DFT results

With hybrid DFT (HSE06), we obtain for lead hafnium oxide in R3c, #161 a median optical transition energy of 7.585 eV.
Calculations on Tl2FeF5 in P4/mmm, #123 with B1WC yield a largest atomic spin magnetic moment of 4.241 μB.
With vdW-DF, we obtain for Li2HfBr6 in P-31m, #162 (remark: without LO-TO splitting) a highest phonon wavenumber at q = 0 (without LO–TO splitting) of 264 cm⁻¹.
With MACE-MPA-0 (machine-learned potential), we obtain for Mg2Y3In in Cmmm an incompressibility of 49 GPa.
Calculations on Ta4Pt5Pd in P4/mmm (+3% uniaxial strain along [100]) with HISS+SOC yield a calculated E_gap of 0.00 eV.
Calculations on Na4MgSi2Se6 in C2 (-2% uniaxial strain along [100]) with hybrid DFT (HSE06) (remark: doubtful) yield a harmonic average of the effective mass of holes over crystal directions of 1.354 mₑ.
Calculations on ordered Mo0.75W0.25Se2 in Pm, #6 with MACE-MPA-0+D3(BJ) (machine-learned potential) yield a cell volume per atom of 20.3 Å³/atom.
Calculations on Sr8Ir4Fe3Co in R3m, #160 with DFT (PBEsol) yield a total magnetic moment per atom of 0.64 Bohr magnetons per atom.
With HSE12s, we obtain for SrMgAg2In2 in P-3m1, #164 a lowest ω_opt(Γ) (< 0 if imaginary) of 46.62 cm⁻¹.
Calculations on Hf2Fe2Ir2TlGa in P-4m2, #115 with DFT (r2SCAN) yield a density of 15.18 g cm⁻³, an average nearest-neighbor distance of 2.693 angstrom, a lattice constant a of 4.422 angstrom, a c of 12.61 angstrom and a ⟨dNN⟩ (Tl site, 8-fold coordination) of 2.761 angstrom.
With hybrid DFT (HSE06), we obtain for GeO2 in P6322 a calculated E_gap of 5.26 eV. As measured, GeO2 (rutile, P42/mnm) has a band gap of 4.68 eV (10 K, optical absorption).
With DFT (PBEsol), we obtain for hexaindium heptasulfide in P21/m, #11 (-0.75% (010) biaxial strain) a cell volume per atom of 22.3 Å³/atom. In experiments on unstrained In6S7 (P21/m), the volume is 22.86 Å³/atom (diffraction).
Calculations on V4GaC2As in P-6m2, #187 with DFT (r2SCAN) yield an elastic stiffness constant C33 of 326.9 GPa, an elastic stiffness constant C44 of 164.8 GPa, a ν (Hill average) of 0.233, a longitudinal acoustic velocity (polycrystalline average) of 7.481 km/s, a transverse wave speed cT in a polycrystalline solid of 4.412 km/s and an elastic Debye temperature θD of 639.2 K.
With hybrid DFT (HSE06), we obtain for CuMoSe3Te in Pm, #6 (remark: doubtful: it includes the strain energy of another functional's geometry) an enthalpy of formation of -0.08 eV/atom.
Calculations on ordered Na0.5Li0.5SnCl3 in R3, #146 with vdW-DF2 yield an average electron effective mass of 1.40 mₑ.
Calculations on LiTiPb2O6 in R3, #146 (uniaxial strain ε = +1.5% along [1-100]) with DFT (r2SCAN) yield a cell volume per atom of 12.7 Å³/atom.
Calculations on TaLi5Zn4 in P4/mmm, #123 with MACE-MPA-0 (machine-learned potential) (remark: without LO-TO splitting) yield a highest phonon wavenumber at q = 0 (without LO–TO splitting) of 291 cm⁻¹.
Calculations on Cr2VNb2N5 in P-1 (P-1 order) with DFT (r2SCAN) yield an enthalpy of formation of -1.00 eV/atom.
With vdW-DF3-opt2, we obtain for CoIn8 in P-62m, #189 a D(E) averaged from about 0.2 eV below to about 0.2 eV above EF of 0.466 states/eV per atom.
With vdW-DF-cx, we obtain for CrAl4 in I4/m, #87 (moments aligned ferromagnetically) a D(E) averaged from about 0.4 eV below to about 0.4 eV above EF of 0.513 states/eV per atom, a spin polarisation of the electronic states near the Fermi level of -8.14 % and a largest atomic spin magnetic moment of 0.437 μB.
Calculations on InMnOSe in P4/nmm, #129 with PBEsol+U+SOC yield a total magnetic moment per atom of 1.01 Bohr magnetons per atom.
Calculations on Zr2VNiGe2 in P-4m2, #115 with DFT-LDA yield a cell volume per atom of 15.6 Å³/atom.
Calculations on Hf2GaN in R-3m, #166 (uniaxial strain ε = -1% along [11-20]) with PET-OMat-S (machine-learned potential) yield a cell volume per atom of 15.5 Å³/atom.
Calculations on VCo3 in P63/mmc, #194 (+1.5% (0001) biaxial strain) with DFT (PBEsol) yield a D(E) averaged from about 0.4 eV below to about 0.4 eV above EF of 1.057 states/eV per atom, a total energy per atom referenced to zero strain of 8.710 meV atom⁻¹ and an average in-plane stress (tensile positive) of 8.558 GPa.
Calculations on Al2Si2O7 in P21/c, #14 with DFT (r2SCAN) yield an average electron effective mass of 0.43 mₑ.
Calculations on Hf6CoSe2 in P-62m, #189 with DFT (r2SCAN) yield a D(E) averaged from about 0.2 eV below to about 0.2 eV above EF of 0.486 states/eV per atom.
Calculations on CsCl-type cobalt monosilicide in Pm-3m, #221 (uniaxial strain ε = -1.6% along [001]) with DFT (PBEsol) yield a D(E) averaged from about 0.2 eV below to about 0.2 eV above EF of 0.854 states/eV per atom, an average Fermi velocity of 2.549 10⁵ m/s, a spin polarisation of the electronic states near the Fermi level of -48.93 %, a largest atomic spin magnetic moment of 0.457 μB, a total energy per atom referenced to zero strain of -0.629 meV atom⁻¹ and a σ (uniaxial, tension positive) of -0.281 GPa.
With DFT (r2SCAN), we obtain for germanium carbide in R3m, #160 (at the lattice parameters of SiC) an average nearest-neighbor distance of 1.885 angstrom and a ⟨dNN⟩ (Ge site, 4-fold coordination) of 1.886 angstrom.
Calculations on Au3AsS4 in I-42m, #121 with PET-OMAD-S (machine-learned potential) yield a cell volume per atom of 21.6 Å³/atom.
Calculations on LiRuO3 in P21/m, #11 with SevenNet-0 (machine-learned potential) yield an enthalpy of formation of -1.23 eV/atom.
Calculations on silver aluminium oxide in Pna21, #33 (uniaxial strain ε = +1.5% along [010]) with v2-sregTM yield a calculated E_gap of 0.92 eV. Experimentally, unstrained AgAlO2 (Pna21) has a band gap of 2.95 eV (powder).
With DFT-LDA, we obtain for Rb2AuBi in Cmcm a calculated E_gap of 0.82 eV.